Calculated properties

| compound | symmetry | case | functional | result | experiment |
|---|---|---|---|---|---|
| Hf<sub>3</sub>Cr<sub>2</sub>C<sub>2</sub>N<sub>3</sub> | I4mm, #107 | - | r2SCAN | ρ<sub>calc</sub> 10.61 g/cm^3; mean nearest-neighbour (NN) spacing 2.160 Å; lattice parameter along the a axis 3.153 Å; c lattice constant 22.22 Å; average distance from the Hf site to its 6 nearest neighbors 2.235 Å | - |
| WSe<sub>2</sub> | P-6m2, #187 | at 4 GPa | LDA | m<sub>h</sub>* (harmonic average over directions) 1.115 m0 | WSe2 (single layer, P63/mmc): hole mass = 0.54 m_e (monolayer, film, ARPES) |